Computed values

Task: estimate the r2SCAN meta-GGA result for Cs2UO2Cl4 [C2/m].
Answer: static dielectric constant 6.1

Task: estimate the r²SCAN+D3(BJ) result for C4H6N2Te2Ge [Pmmn] (at 1 GPa).
Answer: longest distance from Ge to its first shell of neighbours 1.919 Å and change in volume -10.18 %

Q: What does r2SCAN meta-GGA give for Heusler FeCo₂Ga (+0.8% biaxial strain in the (001) plane)?
A: The volume is 11.5 Å³/atom.
In experiments on unstrained FeCo2Ga (Fm-3m), the volume is 11.80 Å³/atom (diffraction).

Q: What does r2SCAN meta-GGA give for In₅AlP₄As₂ [P3m1, #156] (+3% biaxial strain in the (11-20) plane)?
A: The volume is 26.8 Å³/atom.

Q: What does MACE-MPA-0 (machine-learned potential) give for KRb2Ag3O6 [C2/m] (C2/m order with 67% unlike pairs)?
A: The formation energy is -0.76 eV/atom.

Task: estimate the HSE06 hybrid DFT result for SrAlO₃ [Pm3̄m, #221].
Answer: volume 10.9 Å³/atom

Q: What does r2SCAN meta-GGA give for Ge₇Si₆C₃ [R3m, #160] (at 6 GPa)?
A: The density of states within about 0.4 eV of the Fermi level is 0.113 states/eV per atom.

Task: estimate the r2SCAN meta-GGA result for Co₂Fe₅Pd [Imm2, #44].
Answer: density of states within about 0.2 eV of the Fermi level 1.097 states/eV per atom, spin polarisation near the Fermi level -78.17 % and largest spin moment on one atom 2.974 μB